Simulation summary

We ran r2SCAN+D4 on chromium(II) sulfide [C2/c] and found that its volume is 16.3 Å^3/atom. Experiment gives CrS (P63/mmc) a volume of 14.81 Å³/atom (diffraction).

We ran RPBE on α-silver orthovanadate and found that its formation energy from the elements is -1.06 eV atom⁻¹.

When Co2Na7O6 [C2/c] is calculated with BLYP, the spin magnetic moment of Co is 2.35 Bohr magnetons and the spin magnetic moment of O is 0.27 Bohr magnetons.

When francisite (BiClCu3O8Se2) (r2SCAN-optimized structure) is calculated with HSE06 (remark: on the structure from r²SCAN, of the electrons alone, at long wavelengths), the index of refraction is 1.98 and the double refraction is 0.0989.

When Ca(OH)2 [P-3m1] is calculated with PBE+D3, the isotropic shear modulus is 23.2 GPa, the E_iso is 58.2 GPa, the Poisson's ratio (polycrystalline average) is 0.254, the elastic stiffness constant C11 is 106 GPa, the elastic stiffness constant C12 is 33.4 GPa and the elastic stiffness constant C13 is 13.6 GPa. As measured, it has a shear modulus of 21.2 GPa (single crystal, Brillouin scattering), a Young's modulus of 38 GPa, a Poisson's ratio of 0.225 (portlandite, polycrystal average from single-crystal elastic constants, Brillouin spectroscopy), a C11 of 102.8 GPa (single crystal, Brillouin scattering), a C12 of 30.2 GPa (single crystal, Brillouin scattering) and a C13 of 8.4 GPa (portlandite, single crystal, Brillouin spectroscopy).

When BiSbSe2Te [R3m] is calculated with r2SCAN+D3, the volume is 29.9 Å^3/atom.

We ran BLYP on rock salt indium monotelluride and found that its unit-cell parameter a is 6.495 angstrom. Experimentally, InTe (Fm-3m) has a = 6.154 Å (NaCl type, metastable, retained from high pressure, X-ray powder diffraction).

When MgCu2-type Pt2Tm is calculated with PBE, the volume is 18.6 Å^3/atom. In the lab, Pt2Tm (Fd-3m) shows a volume of 17.97 Å³/atom (diffraction).

When C15 Fe2Zr [Fd-3m] is calculated with vdW-DF3-opt2, the elastic stiffness constant C33 is 236 GPa, the elastic stiffness constant C44 is 81.1 GPa and the elastic stiffness constant C66 is 81.1 GPa.

When tetragonal palladium sulfide is calculated with HSE06, the computed bandgap is 0.88 eV. Measurements on PdS (P42/m) find a band gap of 1.6 eV (approximate, n-type).

We ran optB88-vdW on HoRh [Pm-3m] (remark: 4f moments left out) and found that its net magnetization is 0.00 μB/atom.

When scheelite-type calcium molybdate (r2SCAN-optimized structure) is calculated with LAK, the computed smallest direct band-gap energy E_g,dir is 3.87 eV. Experiment gives it a band gap of 3.87 eV (powder, optical band gap).

When Cl3CsIn [I4/m] is calculated with HSE06, the unit-cell parameter a is 17.290 angstrom and the unit-cell parameter c is 11.178 angstrom.

When MgCr2O4 [Cmcm] is calculated with r²SCAN, the energy of cohesion is 5.41 eV atom⁻¹.

When antifluorite magnesium silicide (r2SCAN-optimized structure) is calculated with HLE17, the computed bandgap is 0.88 eV. In experiments on it, the band gap is 0.77 eV (extrapolated to 0 K).

When chromium germanium carbide MAX phase [P63/mmc] is calculated with revTPSS, the elastic stiffness constant C33 is 359 GPa, the elastic stiffness constant C44 is 124 GPa and the elastic stiffness constant C66 is 81.4 GPa.

When defect chalcopyrite HgIn2Te4 [I-4] is calculated with HSE06, the unit-cell parameter a is 6.353 angstrom and the unit-cell parameter c is 12.531 angstrom. In the lab, it shows a = 6.186, c = 12.37 Å (defect chalcopyrite, 298 K, structure assignment uncertain).

We ran vdW-DF2 on CeCo3B2 [P6/mmm] and found that its spin magnetic moment of Ce is 0.29 Bohr magnetons and its spin magnetic moment of Co is 0.05 Bohr magnetons.

We ran LAK on orthorhombic silicon disulfide and found that its formation energy from the elements is -0.76 eV atom⁻¹. In the lab, it shows a formation enthalpy of -250.6 kJ/mol (298 K).

We ran PBE on demicheleite-(Cl) (bismuth sulfochloride) [Pnma] (remark: it relaxed far from the starting structure) and found that its formation energy from the elements is -0.67 eV atom⁻¹. When it is measured, the formation enthalpy is -207.5 kJ/mol (powder, 298 K, decomposition pressure measurements).

When Cu2CoSnS4 [I-42m] is calculated with HSE06 (remark: without LO-TO splitting), the highest-frequency Γ mode without LO–TO splitting is 354 cm^-1.

We ran LDA on orthorhombic strontium plumbate and found that its formation energy from the elements is -2.05 eV atom⁻¹. In the lab, it shows a formation enthalpy of -1.968 eV/atom (powder, 298.15 K, isoperibol solution calorimetry in 6M HCl).

When red lead (Pb3O4) is calculated with vdW-DF3-opt2, the unit-cell parameter a is 8.884 angstrom and the unit-cell parameter c is 6.706 angstrom. As measured, it has a = 8.815, c = 6.565 Å (minium).

When yttrium orthovanadate [I41/amd] is calculated with r2SCAN+D3 (remark: the highest polar mode's), the TO(Γ) frequency is 828 cm^-1.

When phosphorus pentaselenide [P21/c] is calculated with r2SCAN0, the unit-cell parameter a is 7.069 angstrom, the length of lattice vector b is 21.341 angstrom, the unit-cell parameter c is 6.046 angstrom and the beta is 114.46 deg.

We ran revTPSS on KBiSe2 [R-3m] and found that its formation energy from the elements is -0.85 eV atom⁻¹.

We ran r²SCAN on L12 ErPt3 and found that its unit-cell parameter a is 4.068 angstrom. As measured, it has a = 4.05 Å (ordered Cu3Au type).

When B2 PdSc is calculated with PBEsol, the formation energy from the elements is -0.90 eV atom⁻¹. When PdSc (Pm-3m) is measured, the formation enthalpy is -178.6 kJ/mol, or -0.9255 eV/atom (powder, direct synthesis calorimetry).

When hexagonal La2O3 [P-3m1] is calculated with optB86b-vdW, the volume is 16.2 Å^3/atom. Experimentally, La2O3 (Ia-3) has a volume of 18.62 Å³/atom (diffraction).

When Cs3Cu2I5 [Pnma] is calculated with r2SCAN0, the computed bandgap is 4.78 eV. When Cs3Cu2I5 (Pnma) is measured, the optical gap is 4.25 eV (as the lowest-energy peak, at 10 K, by photoluminescence excitation spectroscopy, on a single crystal).

When orthorhombic dicalcium germanide is calculated with rVV10, the unit-cell parameter a is 7.642 angstrom, the length of lattice vector b is 4.855 angstrom and the unit-cell parameter c is 9.046 angstrom. As measured, it has a = 7.734, b = 4.834, c = 9.069 Å (diffraction, on the paper's own axes).

We ran CAM-B3LYP on Bi3O4Cl [C2/c] (on the r2SCAN structure) and found that its computed smallest direct band-gap energy E_g,dir is 6.49 eV.